- MnCoGe2 [C2/m]: MACE-MPA-0 (machine-learned potential) shear modulus (Hill average) 68.83 GPa, Young's modulus (Hill average) 165.9 GPa, Poisson's ratio (Hill average) 0.205, longitudinal speed of sound in a polycrystal 4.852 km/s, transverse speed of sound in a polycrystal 2.954 km/s, elastic Debye temperature 406.6 K
- Ti3CN2(010) surface [Immm, #71], 4.2 Å thick: LDA density of states within about 0.2 eV of the Fermi level 0.433 states/eV per atom
- Pb2Be2MgS5(100) surface [C2/m, #12], 12.9 Å thick: HSE06@PBE calculated smallest direct gap 2.314 eV
- Na2PtH6 [Fm-3m, #225]: LDA volume 10 Å³ per atom
- Hf5ZrN6 [P31m, #157], neutral missing hafnium atom (site 2 of 2), pure-element reservoirs, 36-atom supercell: r²SCAN (remark: doubtful: it includes the strain energy of another functional's geometry) formation energy 3.7 eV
- CaMnSn(100) surface [P4/nmm, #129], 6.7 Å thick: CHGNet 0.3.0 (machine-learned potential) (remark: not the ground state) surface energy 0.6 J/m²
- W2Mo2SeTe7 [Pm, #6], neutral missing tellurium atom (site 6 of 7), 24 atoms/cell: PBE+D3(BJ) density of states within about 0.4 eV of the Fermi level 0.350 states/eV per atom
- ZrNiSi2(100) surface [Pmn2_1, #31], 7.7 Å thick: PBEsol mean distance to the nearest neighbour 2.408 Å, distance between the film's outermost nuclei 6.028 Å, shortest distance between two atoms 2.279 Å
- PbCd2Zn3Se6 [Cm, #8]: PET-MAD-S 1.6 (machine-learned potential) bulk modulus 43 GPa
- ordered Zr0.25Ti0.75O2 [Cmmm, #65]: MACE-MPA-0+D3(BJ) (machine-learned potential) volume 11 Å³ per atom
- RuNiAl2 [P4/mmm, #123]: PBEsol elastic constant C33 335.9 GPa, elastic constant C44 116.2 GPa
- orthorhombic tridymite (silica) [C222_1, #20], neutral missing oxygen atom (site 2 of 3), 36 atoms/cell: r²SCAN calculated widest gap near the Fermi level 5.873 eV, calculated gap between filled and empty levels 5.873 eV; vs lab value: undoped SiO2 (quartz, P3121): band gap 9.0 eV (approximate)
- ordered AlP0.75As0.25 [Pm, #6], neutral missing phosphorus atom (site 1 of 3), pure-element reservoirs, 32-atom supercell: r²SCAN formation energy 4.9 eV
- ordered W0.5Mo0.5N [P6_3/mmc, #194]: r²SCAN (remark: doubtful: the average over energy may be far from the value at the Fermi level itself, and can even change the other way) density of states within about 0.4 eV of the Fermi level 0.358 states/eV per atom
- ZrWS4 [Pc, #7]: PBE density of states within about 0.4 eV of the Fermi level 0.442 states/eV per atom
- TiGeSi(001) surface [C2/c, #15], 6.5 Å thick: PBEsol work function 4.0 eV
- MoSeTe [P-3m1, #164]: PBE+D3(BJ) calculated smallest direct gap 1.279 eV
- t-zirconium dioxide(100) surface, 7.2 Å thick: HSE06@PBE ionization energy 7.1 eV
- RuPt4, (001)-oriented slab, t_film ≈ 14 Å, surface ∥ parent {110}_cubic, outermost Pt → Au: PBE work function 4.6 eV
- WTe2, sheet: PBEsol lattice constant a 3.428 Å, lattice constant b 6.239 Å, mean distance to the nearest neighbour 2.728 Å, height between the outermost atoms 4.158 Å, mean distance from Te to its 3 nearest neighbours 2.749 Å
- Ti2ReB2 [P4/mbm], neutral B interstitial, 30-atom cell, from the pure elements: optB88-vdW (remark: doubtful: it includes the strain energy of another functional's geometry) formation energy 2.8 eV
- Ti4Ta2NbVSi8 [Cmmm, #65]: PW91 density of states within about 0.4 eV of the Fermi level 0.559 states/eV per atom
- In4AlGaAs6(010) surface [Cm, #8], 12.6 Å thick: PET-OMAD-S (machine-learned potential) surface energy 0.5 J/m²
- In2GaAs3(100) surface [Imm2, #44], 8.4 Å thick: PET-OMat-S (machine-learned potential) surface energy 0.5 J/m²
- zinc-blende Si0.5Ge0.5, gallium on the silicon site, 1 of 16 replaced: PET-MAD-S 1.6 (machine-learned potential) substitution energy -0.2 eV
- NbS2Cl2 [C2/m, #12], two-dimensional crystal, 1-layer-thick film: HSE06@PBE electron affinity 3.4 eV
- cadmium pyroarsenate, (110)-oriented slab, ~11 Å thick, outermost O replaced by S: PBE0@PBE electron affinity 4.2 eV
- CsI3 [Pnma], (010) surface, 13.6 Å film: PBE0@PBE calculated smallest direct gap 3.459 eV; vs lab value: bulk CsI3 (Pnma): band gap 1.79 eV (single crystal)
- ordered InTe0.5Se0.5 [P6_3mc, #186], silicon on the indium site (next to 1 In and 3 Se), 1 of 16 replaced: r2SCAN+D3(BJ) substitution energy 2.0 eV
- AuAg3(11-20) surface [R-3m, #166], 8.6 Å thick: BLYP (remark: doubtful: it includes the strain energy of another functional's geometry) surface energy 0.7 J/m²
- NbMoO4 [P2_1/c, #14]: PBE volume 11 Å³ per atom
- magnesium phosphide [Pn-3m, #224]: rSCAN calculated widest gap near the Fermi level 1.387 eV, calculated gap between filled and empty levels 1.387 eV; vs lab value: Mg3P2 (Ia-3): band gap 1.6 eV (approximate value)